Simulation summary

Formula, Space group, Case, Functional, Remark, Result, lab value
half-Heusler titanium nickel tin, -, "+2.25% equibiaxial strain in (001), other strain components zero", DFT (PBE), -, computed smallest direct gap 1.053 eV, -
HfNbSe4, -, 2D slab, PBEsol+SOC, -, work function 5.01 eV, -
Ti2NbN3, No. 164, "biaxial ε∥ = +1.2%, (0001) plane", DFT-LDA, -, density of states within about 0.2 eV of the Fermi level 0.481 states/eV per atom, -
cubic lead titanate, -, under an applied pressure of 7.5 GPa, DFT (PBE), -, lattice constant a 3.916 Å; density 8.378 g/cm³; mean distance to the nearest neighbour 2.120 Å; shortest distance from Pb to its first shell of neighbours 2.769 Å; longest distance from Pb to its first shell of neighbours 2.769 Å; change in volume -3.906 %, "PbTiO3 (cubic, Pm-3m) at ambient pressure: a = 3.97 Å; PbTiO3 (macedonite, tetragonal, P4mm) at ambient pressure: density 7.82 g/cm³ (natural mineral)"
Cr4ZrMo3N8, No. 8, -, DFT (PBEsol), -, shortest distance from Zr to its first shell of neighbours 2.187 Å; longest distance from Zr to its first shell of neighbours 2.281 Å, -
Ba2ZrPbO6, No. 123, +2% axial strain in the [001] direction, HSE06@PBE, -, computed band gap 1.38 eV, -
Ba2MgTe3, No. 174, -, DFT (PBE), -, formation energy -1.13 eV per atom, -
zinc blende vanadium nitride, -, -, r2SCAN meta-GGA, -, density of states within about 0.2 eV of the Fermi level 1.045 states/eV per atom; mean Fermi velocity 2.492 10⁵ m/s, -
Sc2PtLi, Fm-3m, -, DFT (PBE), -, density 6.715 g/cm³; mean distance to the nearest neighbour 2.862 Å; lattice constant a 6.610 Å; mean distance from the Li site to its 8 nearest neighbours 2.862 Å, -
InAuN2, No. 166, -, DFT (PBEsol), -, density of states within about 0.2 eV of the Fermi level 0.570 states/eV per atom; mean Fermi velocity 5.086 10⁵ m/s, -
CaCdI4, C2/m, -, PBEsol+D3, -, shear modulus (Hill average) 11.42 GPa; Young's modulus (Hill average) 29.60 GPa, -
MnAl2Te4, Fmm2, -, DFT (PBE), -, computed band gap 0.52 eV, -
B1 lanthanum monotelluride, -, "biaxial ε∥ = +0.75%, (110) plane", DFT (PBE), -, density of states within about 0.2 eV of the Fermi level 0.743 states/eV per atom; mean Fermi velocity 6.004 10⁵ m/s, -
cobalt chloride (CoCl2), -, "2D slab, uniaxial strain of -0.75% parallel to the shortest primitive vector", r2SCAN meta-GGA, -, lowest optical phonon at the zone centre (negative if imaginary) 157.9 cm⁻¹, -
NaBiHf2O6, No. 123, -, GW (G0W0 from PBE), -, computed smallest direct gap 3.629 eV, -
CdI2-type tin diselenide, -, -2.25% axial strain in the [0001] direction, DFT-LDA, -, lowest optical phonon at the zone centre (negative if imaginary) 133.0 cm⁻¹, -
In3PAsSb, No. 44, -, HSE06 hybrid DFT, -, computed smallest direct gap 0.641 eV, -
PdNi3Pt2Si2, No. 6, constrained to the PdNi3Ge2Si2 lattice, DFT (PBEsol), -, mean distance to the nearest neighbour 2.338 Å; mean distance from the Pt site to its first shell of neighbours 2.605 Å, -
BaSrTiRuO6, No. 99, -, DFT-LDA, doubtful, net magnetic moment 0.00 μB per atom, -
aluminum nitride (AlN), -, -, DFT (PBE), -, hole mass (harmonic mean over directions) 0.679 m_e, -
ordered Al0.5Ga1.5O3, No. 8, "biaxial ε∥ = -1%, (010) plane", DFT (PBE), doubtful, hole mass (harmonic mean over directions) 3.138 m_e, -
AlB3N4, No. 156, -, DFT (PBE), -, volume 7.1 Å³ per atom, -
hexagonal gallium phosphide, -, -, DFT (PBE), -, volume 21.3 Å³ per atom, GaP (F-43m): volume 20.24 Å³/atom (diffraction)
GaHfN2F, P-6m2, -, PET-MAD-S 1.6 (machine-learned potential), -, formation energy -1.39 eV per atom, -
CaNi5, No. 191, constrained to the CaZn5 lattice, DFT (PBEsol), -, computed band gap 0.00 eV, -
Ti2CdSi, I4/mmm, -, PET-OMAD-S (machine-learned potential), -, bulk modulus 121 GPa, -
CoNiSn4, R-3m, -, PET-OMat-S (machine-learned potential), -, elastic constant C44 38.86 GPa; Poisson's ratio (Hill average) 0.331; longitudinal speed of sound in a polycrystal 3.942 km/s; transverse speed of sound in a polycrystal 1.981 km/s; elastic Debye temperature 243.1 K, -
KEuPt2As2, P-3m1, -, DFT (PBEsol), doubtful, density of states within about 0.2 eV of the Fermi level 1.183 states/eV per atom; spin polarisation near the Fermi level 30.59 %, -
Mn, Im-3m, at 6 GPa, DFT (PBEsol), -, density of states within about 0.2 eV of the Fermi level 1.963 states/eV per atom; mean Fermi velocity 3.026 10⁵ m/s; spin polarisation near the Fermi level 32.18 %; largest spin moment on one atom 0.592 μB, "Mn (α (A12), I-43m) at ambient pressure: ordered moment 0.5 μB (for Mn, 24g1 site)"
In3Ga3WO12, No. 146, -, PET-MAD-S 1.6+D3(BJ) (machine-learned potential), -, bulk modulus 167 GPa, -
As2Se3, C2/m, "+2% biaxial strain in the (100) plane, other dimensions held", PET-OMat-S+D3(BJ) (machine-learned potential), -, lowest optical phonon at the zone centre (negative if imaginary) 60.41 cm⁻¹, -
Ta2WC3, No. 12, -, DFT (PBEsol), -, shortest distance from Ta to its first shell of neighbours 2.194 Å; longest distance from Ta to its first shell of neighbours 2.222 Å, -